DFT results

1. Ni<sub>2</sub>InBi (P-6m2), neutral indium-on-bismuth antisite (site 1 of 2), 36 atoms per supercell, pure elements as reference: DFT (PBEsol) ΔE<sub>f</sub> -0.37 eV
2. Rb2SrCr2O8 (R-3m): SOGGA cell volume per atom 15.6 Å^3/atom
3. MgLaPdSi2 (I-4m2), (100) surface, 10.4 Å film: r2SCAN meta-GGA specific surface energy 1.45 J m⁻²
4. Ir<sub>3</sub>Si (I4/mcm), indium replacing iridium (13-fold site), 1 in every 24 substituted: OFR2 density of states within about 0.4 eV of the Fermi energy 0.557 states/eV per atom
5. Ta5MoIr6 (Pm): DFT (PBEsol) cell volume per atom 15.5 Å^3/atom
6. MnAl6 (Cmcm), W substituting for Mn, 1 in 4: r2SCAN meta-GGA a-axis lattice constant 7.534 Å, cell length b 6.474 Å, lattice parameter c 8.833 Å, doped-site bond distance d<sub>avg</sub>, averaged over the 10 nearest neighbours 2.618 Å, relative change in mean atomic volume 2.972 %
7. TaPtSe<sub>2</sub>Te<sub>2</sub> (P-3m1), phosphorus replacing selenium, 1 in every 8 substituted: BEEF-vdW density of states within about 0.4 eV of the Fermi energy 0.417 states/eV per atom
8. YSc<sub>2</sub>Ni<sub>3</sub> (P4/mmm): PET-OMat-S (machine-learned potential) softest optical mode frequency at q = 0 (negative if unstable) 77.39 1/cm
9. TiW<sub>3</sub>N<sub>4</sub>(100) slab (Imm2), 5.7 Å thick film: DFT (PBEsol) workfunction 4.47 eV
10. HfSi<sub>6</sub>C<sub>7</sub> (Imm2): DFT (PBEsol) enthalpy of formation -0.18 eV atom⁻¹
11. ordered InSe<sub>0.5</sub>S<sub>0.5</sub> (Pmn2<sub>1</sub>): MACE-MPA-0 (machine-learned potential) enthalpy of formation -0.49 eV atom⁻¹
12. LuFeNO (P4/mmm): HSE06 hybrid DFT maximum local spin moment 3.653 Bohr magnetons
13. BaZrIr (P4/nmm), (100) surface, 11.7 Å film: r²SCAN+SOC specific surface energy 1.07 J m⁻²
14. Ca<sub>6</sub>ZnAl(100) slab (I4/mmm), 10.5 Å thick film: r2SCAN meta-GGA density of states within about 0.2 eV of the Fermi energy 0.715 states/eV per atom
15. Au5Ag, (10-10) film, about 9 Å thick ({11-20} on the underlying hexagonal axes), with Mg for the outermost Au: optPBE-vdW workfunction 3.36 eV
16. VCrGe<sub>2</sub>O<sub>8</sub> (Imm2): DFT (PBEsol) enthalpy of formation -1.95 eV atom⁻¹
17. CaPt2AlSi (P4/nmm), (100) surface, 4.1 Å film: DFT (PBEsol) (remark: doubtful) density of states within about 0.2 eV of the Fermi energy 0.383 states/eV per atom
18. Hf3Si (I-4), (110) surface, 7.6 Å film: r2SCAN meta-GGA density of states within about 0.2 eV of the Fermi energy 0.892 states/eV per atom
19. YCuBC (P4/nmm), cobalt replacing copper, 1 in every 8 substituted: r2SCAN meta-GGA ΔE<sub>sub</sub> -0.13 eV
20. ordered In<sub>0.875</sub>Al<sub>0.125</sub>P<sub>0.125</sub>Sb<sub>0.875</sub> (Pm), mercury replacing indium (site 6 of 7), 14.3% Hg-doped: HSE06 hybrid DFT density of states within about 0.4 eV of the Fermi energy 0.322 states/eV per atom
21. SOD-zinc monoxide, neutral oxygen interstitial, 24-atom supercell: HSE06 hybrid DFT theoretical largest gap near E<sub>F</sub> 2.873 eV, theoretical energy separation between the highest filled and lowest empty states 2.873 eV; vs experiment: undoped ZnO (hexagonal, P63mc): band gap = 3.3 eV
22. Heusler FeCo<sub>2</sub>Ga: rev-vdW-DF2 net magnetic moment μ 1.24 μB per atom; vs experiment: saturation moment per atom = 1.26 μB
23. ordered BeSe<sub>0.5</sub>Te<sub>0.5</sub> (I-42d), sulfur replacing selenium, 1 in every 16 substituted: SevenNet-l3i5 (machine-learned potential) ΔE<sub>sub</sub> -0.27 eV
24. Hg<sub>3</sub>ZrSe<sub>2</sub>Cl<sub>6</sub> (P2<sub>1</sub>/c): rVV10 theoretical largest gap near E<sub>F</sub> 2.470 eV, theoretical energy separation between the highest filled and lowest empty states 2.470 eV
25. Sc<sub>5</sub>MoN<sub>6</sub>(010) slab (C2/m), 14.0 Å thick film: r2SCAN meta-GGA average nearest-neighbor distance 2.129 Å, vertical distance between the film's topmost and bottommost nuclei 12.31 Å, shortest nearest-neighbor distance 1.965 Å
26. Ca<sub>4</sub>BiTe<sub>2</sub>Br(100) slab (I4/mmm), 12.5 Å thick film: HSE06 hybrid DFT theoretical smallest direct gap 1.969 eV
27. K<sub>2</sub>Mo<sub>3</sub>As<sub>3</sub> (P-6m2), neutral arsenic-on-molybdenum antisite (site 1 of 2), 32 atoms per supercell, pure elements as reference: MACE-MPA-0 (machine-learned potential) ΔE<sub>f</sub> 0.77 eV
28. MgFe<sub>2</sub>P<sub>2</sub>O<sub>8</sub> (P1), neutral magnesium interstitial, 26-atom supercell: DFT (PBEsol) (remark: doubtful: a reported test of magnetic order or of stability may not show what is said of it) maximum displacement of a host atom from its unrelaxed position 2.791 Å
29. Ga<sub>3</sub>Al<sub>3</sub>P<sub>5</sub>Sb (P3m1): HSE12s theoretical largest gap near E<sub>F</sub> 0.409 eV, theoretical energy separation between the highest filled and lowest empty states 0.409 eV
30. NiGaSi<sub>2</sub>O<sub>6</sub> (R3): r²SCAN+rVV10 (remark: doubtful: it includes the strain energy of another functional's geometry) enthalpy of formation -2.21 eV atom⁻¹
31. Ni8Cu (I4/mmm): SOGGA density of states within about 0.2 eV of the Fermi energy 1.753 states/eV per atom, spin polarisation in the vicinity of the Fermi level -79.30 %, maximum local spin moment 0.580 Bohr magnetons
32. Pt<sub>5</sub>SnP (P4/mmm), palladium replacing platinum (11-fold site), 1 in every 20 substituted: DFT (PBEsol) density of states within about 0.4 eV of the Fermi energy 0.370 states/eV per atom